First-principles data

[PET-MAD-S 1.6 (machine-learned potential)] SrC2N2Se2 [C2/c], -2.4% [001] uniaxial strain: atomic volume = 20 A^3/atom
[PET-MAD-S 1.6+D3(BJ) (machine-learned potential)] Cu2CaO2 [I41/amd]: atomic volume = 13 A^3/atom
[MACE-MPA-0 (machine-learned potential)] ordered Hf0.5Zr0.5O2 [Pc], (100) biaxial strain, ε = -2%: atomic volume = 12 A^3/atom
[PBE+D3(BJ)] ZrPb2GeO6 [Pmm2]: atomic volume = 14 A^3/atom
[PET-OMat-S+D3(BJ) (machine-learned potential)] BiLiTeO6 [Imma], (001) biaxial strain, ε = +0.5%: atomic volume = 16 A^3/atom
[PET-MAD-S 1.6 (machine-learned potential)] wurtzite AlSb [P63mc]: atomic volume = 30 A^3/atom; vs observed: AlSb (F-43m): volume = 28.86 Å³/atom (diffraction)
[PBE] CuAu-ordered In0.5Ga0.5P [P-4m2]: atomic volume = 24 A^3/atom
[PBE] Ga2Al2P3As [Cm]: atomic volume = 22 A^3/atom
[PBEsol] ordered CuAl0.5Ga0.5O2 [Imm2], (001) biaxial strain, ε = +0.5%: atomic volume = 11 A^3/atom
[rev-vdW-DF2] Al4GaScN6 [Cm]: atomic volume = 11 A^3/atom
[PET-OMat-S (machine-learned potential)] ScGeSbTe4 [P2]: atomic volume = 31 A^3/atom
[rev-vdW-DF2] ZnSn4S5 [I4/mmm], under 4.5 GPa: atomic volume = 22 A^3/atom
[PET-OMat-S+D3(BJ) (machine-learned potential)] ZnGaInO4 [R3m]: atomic volume = 12 A^3/atom
[MACE-MPA-0 (machine-learned potential)] LiSbS2 [C2/c], (100) biaxial strain, ε = +1%: atomic volume = 22 A^3/atom
[SevenNet-l3i5 (machine-learned potential)] Li2SbNbS6 [R-3]: atomic volume = 20 A^3/atom
[vdW-DF2] PtSeTe [P3m1], under 1.5 GPa (remark: doubtful: it relaxed to a cell whose proportions differ from the given one's by over 8%): atomic volume = 26 A^3/atom